{"formula": "orthorhombic HfGeSi2O8", "sg": "Pmmm", "case": "under uniaxial strain of +3.6% in the [100] direction", "xc": "HSE06@PBE", "calculated bandgap [eV]": 3.40}
{"formula": "trigonal TiSi2C3", "sg": "P3m1", "case": "at 20 GPa", "xc": "GGA-PBEsol", "relative volume variation [%]": -9.129}
{"formula": "rhombohedral InAlP2", "sg": "R3m", "case": "under uniaxial strain of -1.2% in the [11-20] direction", "xc": "HSE03", "calculated bandgap [eV]": 1.65, "experiment": "Al0.5In0.5P (alloy, F-43m): smallest direct gap = 2.69 eV (film, 5 K)"}
{"formula": "monoclinic PbGeSi4N8", "sg": "Pm", "xc": "GGA-PBEsol", "atomic volume [Å³/atom]": 11.8}
{"formula": "monoclinic Zn2Hg2S2TeSe", "sg": "Pm", "xc": "Stillinger-Weber (force field)", "atomic volume [Å³/atom]": 25.3}
{"formula": "Ti3Mo3Cu7", "sg": "R3m", "xc": "PET-OMat-S (machine-learned potential)", "ΔHf [eV/atom]": 0.06}
{"formula": "WSSe", "case": "nanosheet, +1.5% in-plane biaxial strain", "xc": "MS2", "remark": "doubtful", "E_vac − E_VBM [eV]": 5.91}
{"formula": "tetragonal CaSrTi2O6", "sg": "P4/mmm", "xc": "HSE", "calculated direct band gap [eV]": 3.534}
{"formula": "trigonal NbRuMo", "sg": "P3m1", "xc": "MACE-MPA-0 (machine-learned potential)", "G_VRH [GPa]": 68.91, "VRH Young's modulus [GPa]": 190.2, "C11 [GPa]": 390.7, "C12 [GPa]": 280.4, "C13 [GPa]": 184.8, "C33 [GPa]": 333.0}
{"formula": "tetragonal NbWO4", "sg": "I-4m2", "xc": "DFT-LDA", "lattice parameter a [angstrom]": 3.956, "lattice parameter c [angstrom]": 8.371, "ρ [g/cm³]": 8.640, "mean nearest-neighbour (NN) spacing [angstrom]": 1.978}
{"formula": "monoclinic InB2AsBi2", "sg": "Cm", "xc": "GGA-PBE", "atomic volume [Å³/atom]": 22.8}
{"formula": "IrRh", "sg": "P4/mmm", "case": "-2.25% biaxial strain in the (001) plane", "xc": "vdW-DF-cx", "average DOS within approximately ±0.2 eV of the Fermi level [states/eV per atom]": 1.072, "average band velocity magnitude at EF [10⁵ m/s]": 6.272, "E_strain [meV per atom]": 29.09, "⟨σ∥⟩ (tension positive) [GPa]": -15.34}
{"formula": "tetragonal HfZrCrN3", "sg": "I4mm", "xc": "MACE-MPA-0 (machine-learned potential)", "C44 [GPa]": 72.15, "ν (Hill average)": 0.316, "aggregate compressional wave velocity VP [km/s]": 6.441, "transverse acoustic velocity vT in polycrystalline form [km/s]": 3.342, "Debye temperature derived from elastic moduli [K]": 499.1}
{"formula": "HfZrS4", "case": "nanosheet, uniaxial strain εxx = +3.6%, x ∥ shortest lattice vector", "xc": "DFT-LDA", "E_vac − E_VBM [eV]": 6.59}
{"formula": "YAgTe2", "sg": "P-421m", "case": "+2% uniaxial strain along [110], other dimensions held", "xc": "MACE-MPA-0 (machine-learned potential)", "E_strain [meV per atom]": 2.701, "applied uniaxial stress (σ > 0 for tension) [GPa]": 1.398}
{"formula": "trigonal ScInAlN3", "sg": "P3m1", "case": "applied [1-100]–[0001] shear of +5.4%", "xc": "AM05", "calculated bandgap [eV]": 0.76}
{"formula": "rhombohedral Li2CdSnGa2", "sg": "R3m", "xc": "r²SCAN", "average DOS within approximately ±0.2 eV of the Fermi level [states/eV per atom]": 0.345}
{"formula": "rhombohedral GaSc3O6", "sg": "R-3", "xc": "SevenNet-l3i5 (machine-learned potential)", "atomic volume [Å³/atom]": 12.0}
{"formula": "monoclinic In3GaP2As2", "sg": "Cm", "case": "+1.6% equibiaxial strain in (010), other strain components zero", "xc": "GGA-PBE", "mean nearest-neighbour (NN) spacing [angstrom]": 2.552, "shortest bond length from As to its first coordination sphere [angstrom]": 2.556, "longest As–neighbour distance in the first coordination sphere [angstrom]": 2.699}
{"formula": "monoclinic SnVSe4", "sg": "Pc", "xc": "MACE-MPA-0 (machine-learned potential)", "G_VRH [GPa]": 10.80, "VRH Young's modulus [GPa]": 28.97, "ν (Hill average)": 0.341, "aggregate compressional wave velocity VP [km/s]": 2.805, "transverse acoustic velocity vT in polycrystalline form [km/s]": 1.377, "Debye temperature derived from elastic moduli [K]": 160.5}
{"formula": "cubic ZnAg2Ge", "sg": "Fm-3m", "xc": "GGA-PBE", "ρ [g/cm³]": 8.329, "mean nearest-neighbour (NN) spacing [angstrom]": 2.840, "lattice parameter a [angstrom]": 6.558, "mean distance d_avg of the 8 nearest atoms from the Zn site [angstrom]": 2.840}
{"formula": "monoclinic AuIn", "sg": "Cm", "xc": "r²SCAN", "average DOS within approximately ±0.2 eV of the Fermi level [states/eV per atom]": 0.372}
{"formula": "Sc2SeTe2", "case": "nanosheet, uniaxial strain of +3% in the sheet plane, transverse to the shortest primitive vector, no Poisson relaxation", "xc": "GGA-PBEsol", "electron affinity χ [eV]": 4.71}
{"formula": "monoclinic indium sulfide (In2S3)", "sg": "Cc", "xc": "PBE+D3(BJ)", "electron effective mass m* [m₀]": 0.21}
{"formula": "tetragonal Zr3Ti2O10", "sg": "I4/mmm", "case": "at 4.5 GPa", "xc": "GGA-PBE", "calculated bandgap [eV]": 1.43}
{"formula": "monoclinic HfPtS4", "sg": "P2/m", "xc": "GGA-PBE", "orientationally averaged effective hole mass (harmonic average) [m₀]": 0.621}
{"formula": "A-lanthanum oxide", "case": "under uniaxial strain of -2% in the [0001] direction", "xc": "HSE06@PBE", "calculated bandgap [eV]": 5.69, "experiment": "unstrained La2O3 (hexagonal, P-3m1): band gap = 5.8 eV"}
{"formula": "orthorhombic rubidium hydroxide (RbOH)", "sg": "Cmcm", "case": "+2% (001) biaxial strain", "xc": "r²SCAN", "calculated bandgap [eV]": 3.67}
{"formula": "wurtzite gallium nitride", "sg": "P6_3mc", "case": "-1% (0001) biaxial strain", "xc": "GGA-PBEsol", "strain component in the direction normal to (0001) [%]": 0.479}
{"formula": "trigonal InGaAlN3", "sg": "P3m1", "xc": "SevenNet-0 (machine-learned potential)", "C44 [GPa]": 63.28}
{"formula": "MoFePtNi", "sg": "P4mm", "xc": "GGA-PBE", "atomic volume [Å³/atom]": 13.6}
{"formula": "Mn2ZrTiO6", "sg": "R3", "xc": "mBJ", "net spin moment [μB/atom]": 0.00}